WNbIr2Co4 (Amm2) / DFT (PBEsol) / density of states within about 0.2 eV of the Fermi energy 0.784 states/eV per atom / spin polarization around the Fermi energy 5.11 % / max. atomic spin moment ms 0.239 Bohr magnetons
GeSe2 (I-42d), +4.5% uniaxial deformation along [001] / DFT (PBE) / frequency of the lowest Γ-point optical mode (negative values denote imaginary frequencies) 45.46 cm⁻¹
4H-SiC (P6_3mc), +2.4% uniaxial deformation along [1-100] / DFT (PBE) / cell volume per atom 11 A^3/atom; vs lab value: unstrained SiC (R3m): volume 10.35 Å³/atom (diffraction)
LaYS3 (P3m1) / DFT (PBEsol) (remark: without LO-TO splitting) / maximum zone-center phonon frequency (no LO-TO splitting) 288 cm⁻¹